Calculated properties

TiIr2PdSi4 (space group Pm)
functional: PBEsol
average volume per atom: 14.2 Å^3/atom

ordered TiSi₀.₅Ge₀.₅ (space group Pmmm, no. 47)
functional: PBEsol
near-Fermi-level density of states (DOS, window half-width ≈ 0.2 eV): 0.581 states/eV per atom
average vF: 3.837 10⁵ m/s

ordered In₀.₅Al₀.₅Sb (space group Cm, no. 8), +1.5% biaxial strain in the (010) plane, other dimensions held
functional: optB88-vdW
remark: doubtful: the gap is so narrow that the bands may be inverted
conduction-band effective mass: 0.03 m₀

Ga₃P₂As (space group P3m1, no. 156), on the lattice of In3P2As
functional: GFN1-xTB (tight binding)
GH: 25.98 GPa
Hill Young's modulus EH: 59.53 GPa
elastic stiffness c11: 64.01 GPa
elastic stiffness c12: 11.50 GPa
elastic stiffness c13: 8.51 GPa
elastic stiffness c33: 66.92 GPa

TiSnSi₂O₈ (space group Pmmm, no. 47)
functional: MACE-MPA-0 (machine-learned potential)
B0: 214 GPa

greenockite (CdS)
functional: LDA
average volume per atom: 23.6 Å^3/atom
experiment: volume 25.12 Å³/atom (diffraction)

La₈N₄Te₃Se₃ (space group Pm, no. 6)
functional: PBE
remark: doubtful: it includes the strain energy of another functional's geometry
E_form: -1.70 eV/atom

ordered Mg₀.₈Cd₀.₂O (space group Immm, no. 71)
functional: PBE
remark: doubtful: the cell isn't fully relaxed
conduction-band effective mass: 0.29 m₀

Mn2ZrGeO6 (space group R3)
functional: MACE-MPA-0 (machine-learned potential)
average volume per atom: 11.8 Å^3/atom

Ca₂NH (space group P3̄m1, no. 164), -1% uniaxial strain along [0001]
functional: PBEsol
a: 3.466 angstrom
c: 6.016 angstrom
D_calc: 2.526 g/cm^3
average nearest-neighbor distance: 2.440 angstrom
shortest center-to-vertex distance in the Ca coordination polyhedron: 2.369 angstrom
longest Ca bond length in the first coordination shell: 2.651 angstrom

HgNdMgNa (space group F4̄3m, no. 216), -1% uniaxial strain along [001]
functional: PBE
remark: not the ground state
net spin moment: 0.98 μ_B/atom

cubic perovskite TiPbO₃
functional: r2SCAN
GH: 106.8 GPa
Hill Young's modulus EH: 271.3 GPa
elastic stiffness c11: 334.2 GPa
elastic stiffness c12: 128.4 GPa
elastic stiffness c44: 109.4 GPa
experiment: C11 234 GPa (cubic paraelectric, 783 K), C44 62 GPa (cubic paraelectric, 783 K); TiPbO3 (P4mm): Young's modulus 81 GPa (298 K)

IrNiGeSi (space group P4mm)
functional: LDA
near-Fermi-level density of states (DOS, window half-width ≈ 0.2 eV): 0.392 states/eV per atom
average vF: 4.799 10⁵ m/s

rock-salt NaCl (space group Fm-3m)
functional: PBE+SOC
E_form: -1.94 eV/atom
experiment: formation enthalpy -411.3 kJ/mol (cubic, 298 K)

SnTiCd₂O₆ (space group R3, no. 146), +1% biaxial strain in the (0001) plane
functional: r2SCAN
average volume per atom: 12.7 Å^3/atom

BAl₃As₄ (space group Amm2, no. 38), +3% biaxial strain in the (100) plane
functional: HSE06@PBE
computed band-gap energy: 0.85 eV